First-principles data

- CHfSiO6 (P1): PBEsol calculated E_g 4.7 eV
- KNbO2S (P4mm): LAK calculated E_g 2.2 eV
- ordered Ga0.5In0.5As0.5Sb0.5 (P3m1), +1.5% biaxial strain in the (0001) plane, other dimensions held: PBEsol+D3(BJ) calculated E_g 0.0 eV
- PbZrO2Se (P4/mmm): HSE06 calculated E_g 1.5 eV
- Ni3SO6 (R3), +1.5% biaxial strain in the (0001) plane: HSE06 (remark: not the ground state) calculated E_g 3.0 eV
- rock-salt NaF (Fm-3m), -2% biaxial strain in the (111) plane: PBE0@PBE calculated E_g 9.1 eV [observed: unstrained NaF (Fm-3m): band gap 11.0 eV]
- Pt3Zn3Sn2 (Pmm2), +2% uniaxial strain along [100]: r2SCAN calculated E_g 0.0 eV
- AgCuCl2 (R-3m), at 16 GPa: r2SCAN calculated E_g 0.8 eV
- ordered AlSe0.5S0.5, 2D sheet, on the lattice of Ga2SeS: HSE06 calculated E_g 2.8 eV
- WSeTe (P-6m2): HSE06@PBE calculated E_g 1.1 eV
- BaSrMnWO6 (F-43m), at 8 GPa: PBEsol calculated E_g 0.0 eV
- cubic perovskite lead metastannate, on the lattice of CaSnO3: RPBE calculated E_g 0.8 eV [observed: unstrained PbSnO3 (Fd-3m): band gap 2.8 eV (powder, UV-vis diffuse reflectance)]
- sodium orthovanadate (Na3VO4) (I-42m), at 4 GPa: AM05 calculated E_g 4.0 eV
- YAlN2 (R-3m): HSEsol calculated E_g 1.7 eV
- wurtzite CdSe (P63mc), +0.8% biaxial strain in the (11-20) plane: HSE06@PBE calculated E_g 1.4 eV [observed: unstrained CdSe (P63mc): band gap 1.8 eV (295 K)]
- ordered Cd0.25Zn0.75O (C2/m), on the lattice of MgZn3O4: PBEsol calculated E_g 0.9 eV [observed: Cd0.25Zn0.75O (alloy, P63mc): band gap 2.46 eV (film, near-band-edge luminescence)]